First-principles data

When the Pt-Ag-Au compound PtAg40Au15 (space group P1, triclinic) is calculated with r2SCAN, the compression modulus is 117 GPa.
When a (131) slab of hafnium zirconium carbide (Hf5ZrC6) (space group C2/m, monoclinic) is calculated with r2SCAN, the workfunction is 4.13 eV.
When a (103) slab of tungsten boride (W2B) (space group I4/mcm, tetragonal) is calculated with PBEsol, the γ_surf is 3.64 J m-2.
We ran r2SCAN on the Sr-Ca-Zn compound SrCaZn2 (space group Pmc21, orthorhombic) and found that its lowest formation energy of an AB + BA antisite defect pair is -0.01 eV.
When potassium thallium gadolinium iodide (K2TlGdI6) (space group P21/c, monoclinic) is calculated with an estimate of Ce³⁺'s light (PBEsol ΔSCF and a learned potential's force constants, scaled to measurement), the estimated photon energy of 5d → 4f emission from trivalent cerium is 3.22 eV.
We ran the study of adsorption in HSE06 (starting from r2SCAN's structures) on a (001) slab of gallium niobium oxide (GaNbO4) (space group C2/m, monoclinic) and found that its E_ads of OH (HSE06) is 2.08 eV.
We ran HSE06 on Cu2AlBS4 (space group I-4) and found that its calculated band gap is 2.98 eV.
We ran r2SCAN on a (510) slab of zirconium oxide (Zr5O2) (space group C2/c, monoclinic) and found that its workfunction is 3.68 eV.